PBE+D3(BJ) run on Mo3NbS8 (space group P-6m2) finished: density = 5.023 g/cm³, mean distance to the nearest neighbour = 2.415 Å, lattice constant a = 3.186 Å, lattice constant c = 23.97 Å, mean distance from the Nb site to its 6 nearest neighbours = 2.441 Å
PBEsol run on SnPb4Ge5 (space group I-4) finished: density of states within about 0.2 eV of the Fermi level = 0.129 states/eV per atom
PBEsol run on Ru3Ga (space group I4/mmm), at the lattice parameters of Mn3Ga finished: density of states within about 0.2 eV of the Fermi level = 1.169 states/eV per atom, mean Fermi velocity = 3.369 10⁵ m/s
PBE run on SrMn2As2 (space group P-3m1), -0.8% biaxial strain in the (0001) plane (remark: doubtful) finished: density of states within about 0.2 eV of the Fermi level = 0.274 states/eV per atom
PW91 run on SrGa2 (space group P6/mmm) finished: bulk modulus = 40 GPa
PBEsol run on Ga4PAs2Sb (space group R3m), +3% biaxial strain in the (0001) plane, other dimensions held finished: energy relative to the unstrained cell = 19.36 meV/atom, mean in-plane stress, positive in tension = 4.235 GPa
PBE run on Hg2BiBr (space group R-3m), P = 4 GPa finished: density of states within about 0.2 eV of the Fermi level = 0.454 states/eV per atom, mean Fermi velocity = 6.447 10⁵ m/s
SevenNet-l3i5 (machine-learned potential) run on PtRuGeSi (space group Pm) (remark: without LO-TO splitting) finished: highest zone-center phonon = 374 cm-1
PBE+D3(BJ) run on MoW3S8 (space group Imm2) finished: volume = 17.4 Å³/atom
PBE run on Al3P2As (space group P3m1), uniaxial strain ε = -0.75% along [1-100] finished: mean transverse strain = 0.184 %
PBE run on Al2SeS, sheet, +1% biaxial strain in its plane finished: mean distance to the nearest neighbour = 2.410 Å, height between the outermost atoms = 4.787 Å, shortest distance from Al to its first shell of neighbours = 2.367 Å, longest distance from Al to its first shell of neighbours = 2.590 Å
PBEsol run on Ba2CaFeO4 (space group Pmmm) finished: formation energy = -2.19 eV/atom
r2SCAN run on K2PdC2 (space group P-3m1), at the lattice parameters of Rb2PdC2 finished: bulk modulus = 26 GPa
PW91 run on ScInN2 (space group Pmmn) finished: calculated smallest direct gap = 1.764 eV
SevenNet-0 (machine-learned potential) run on HfTiO4 (space group R-3m) finished: formation energy = -3.18 eV/atom [experiment: HfTiO4 (orthorhombic alpha-PbO2 type, disordered, Pbcn): formation enthalpy = -2034 kJ/mol (powder, 298 K, oxide-melt solution calorimetry with tabulated oxide enthalpies)]
r2SCAN+rVV10 run on MgHfSb2 (space group R-3m) finished: density of states within about 0.2 eV of the Fermi level = 0.243 states/eV per atom, mean Fermi velocity = 6.070 10⁵ m/s
PBEsol run on NbMo (space group Cmmm), under biaxial strain of -1.5% in the (100) plane finished: lowest optical phonon at the zone centre (negative if imaginary) = 198.8 cm⁻¹
PBE run on AuCrTe2 (space group P-3m1), under biaxial strain of +1% in the (11-20) plane finished: strain normal to the (11-20) plane = -1.255 %
r2SCANh run on YScGaN3 (space group P3m1) finished: calculated band gap = 1.84 eV
PBE run on In4Ga4P5As3 (space group Cm) finished: formation energy = -0.29 eV/atom
PBE run on SnSiO4 (space group P321) finished: volume = 20.1 Å³/atom
PBE+D3(BJ) run on BP, isolated sheet finished: formation energy = 0.11 eV/atom
GLLB-SC run on Si2GeO6 (space group C222), +1.6% uniaxial strain along [100] finished: calculated smallest direct gap = 7.842 eV
TPSS run on WP2 (space group Pa-3) (remark: doubtful: it includes the strain energy of another functional's geometry) finished: formation energy = 0.44 eV/atom
PBE run on InGa2AlP4 (space group R3m) finished: calculated smallest direct gap = 0.898 eV
r2SCAN+D3(BJ) run on InAlN2 (space group P3m1), under biaxial strain of +1% in the (0001) plane (remark: without LO-TO splitting) finished: highest zone-center phonon = 723 cm-1
r2SCAN run on TiAs (space group Fm-3m) finished: bulk modulus = 124 GPa
LDA run on Pb2TaTiO6 (space group Fm-3m) finished: density of states at the Fermi level = 0.269 states/eV per atom
HSE06 run on cubic diamond (C) finished: calculated band gap = 5.32 eV [experiment: band gap = 5.5 eV (diamond, 300 K)]
optB88-vdW run on GeS (space group P63/mmc) (remark: doubtful: it includes the strain energy of another functional's geometry) finished: energy relative to the rocksalt structure = 88.27 meV/atom
PBEsol run on CdHgS2 (space group P-4m2), -2% uniaxial strain along [110] (remark: without LO-TO splitting) finished: highest zone-center phonon = 281 cm-1
PBE run on LiAu2Sb2 (space group I4/mmm), at 1 GPa (remark: doubtful) finished: lattice constant a = 4.548 Å, lattice constant c = 12.15 Å